First-principles data

Task: estimate the GAM result for GaPO4 [C222_1].
Answer: mean electronic relative permittivity 2.474 and long-wavelength refractive index (mean over directions) 1.573
Experiment gives GaPO4 (P3121) an electronic permittivity of 2.57 (optical). Experiment gives GaPO4 (cristobalite type) a refractive index of 1.56 (at 589 nm).

Q: What does evGW0@PBEsol give for AgNCO [Cmcm]?
A: The computed band gap is 3.8 eV.
In the lab, AgNCO (Cmcm) shows an optical gap of 4.0 eV (optical).

Task: estimate the r2SCAN+D3(BJ) result for Ga2SeS [P3m1] ([1-100] axis strained uniaxially by +1%).
Answer: volume 23 Å³/atom

Q: What does DFT-PBEsol give for Au3Cu2In [P-6m2] (remark: doubtful)?
A: The density of states within about 0.2 eV of the Fermi level is 0.265 states/eV per atom.

Task: estimate the SCAN+rVV10 result for W2Se3Te [P-6m2].
Answer: hole mass (harmonic mean over directions) 0.579 m_e

Q: What does DFT-r2SCAN give for KRb3AuICl2 [Pm]?
A: The mean electronic relative permittivity is 2.706 and the long-wavelength refractive index (mean over directions) is 1.645.

Q: What does DFT-PBEsol give for ZrRh2Pd [P4/mmm]?
A: The lowest optical phonon at the zone centre (negative if imaginary) is 152.8 cm⁻¹, the resistivity from phonons at 300 K (in the basal plane) is 13.24 μΩ cm, the resistivity from phonons at 300 K (along c) is 13.42 μΩ cm, the electron-phonon coupling constant λ is 0.322 and the electrons' mean free path at 300 K is 6.999 nm.

Q: What does DFT-r2SCAN give for BeCd3SeTe3 [Amm2]?
A: The static dielectric constant is 10.